Simulation summary

| compound | symmetry | system | functional | remark | result | experiment |
|---|---|---|---|---|---|---|
| AlGa3O6 | #8 | - | DFT-PBE | - | lattice constant a 12.30 Å; lattice constant b 3.037 Å; lattice constant c 5.835 Å | - |
| Zr2N | #136 | - | DFT-PBEsol | - | lattice constant a 5.370 Å; lattice constant c 3.276 Å | - |
| GeSi2N4 | Pm | Ce substituting for Si (site 1 of 4), 1 in 8 | DFT-PBEsol | - | lattice constant a 7.816 Å; lattice constant b 3.045 Å; lattice constant c 8.039 Å; mean distance from the doped site to its 4 nearest neighbours 2.118 Å; change in volume per atom 5.899 % | - |
| Sn2GeSiO8 | #35 | point defect In_Sn (site 1 of 2), site fraction 1/8 | DFT-PBE | - | lattice constant a 6.513 Å; lattice constant b 6.499 Å; lattice constant c 6.074 Å; mean distance from the doped site to its 6 nearest neighbours 2.130 Å; change in volume per atom 0.643 % | - |
| TiPbO3 | #25 | at a (100) biaxial strain of +0.75% | DFT-PBEsol | - | lattice constant a 3.848 Å; lattice constant b 3.903 Å; lattice constant c 4.241 Å | - |
| monoclinic Nb6C5 | C2/m | - | DFT (LDA) | - | lattice constant a 5.424 Å; lattice constant b 9.373 Å; lattice constant c 5.414 Å; β of the conventional cell 109.6 ° | a = 5.447, b = 9.435, c = 5.447 Å (diffraction, on the paper's own axes) |
| RuLiN | #186 | point defect Mn_Ru, biaxially strained by +1.6% in the ordered crystal's own (0001) plane, 1 out of 8 | DFT-PBEsol | doubtful | lattice constant a 3.212 Å; lattice constant c 8.324 Å; mean distance from the doped site to its 3 nearest neighbours 1.765 Å; change in volume per atom -1.376 % | - |
| SiO2 | #182 | - | DFT-PBEsol | - | lattice constant a 5.078 Å; lattice constant c 8.602 Å | a = 5.05, c = 8.26 Å (LHP tridymite, high-temperature phase, listed with 400 C) |
| Mg2PCl | R3m | under +1.2% of biaxial strain in the (0001) plane (on the ordered crystal's own axes) | DFT-PBE | - | lattice constant a 4.302 Å; lattice constant c 19.68 Å | - |
| 2H-WSSe | - | - | PBE+D3(BJ) | - | lattice constant a 3.216 Å; lattice constant c 12.44 Å; density 8.793 g/cm³; mean distance to the nearest neighbour 2.452 Å; mean spacing of the layers 6.218 Å | - |
| MoWS3Se | #156 | - | r2SCAN+D3(BJ) | - | lattice constant a 3.199 Å; lattice constant c 12.53 Å | - |
| 3C-SiC | F-43m | P substituting for Si, 1 in 16 | DFT-PBEsol | - | lattice constant a 4.354 Å; mean distance from the doped site to its 4 nearest neighbours 1.821 Å; change in volume per atom -0.836 % | - |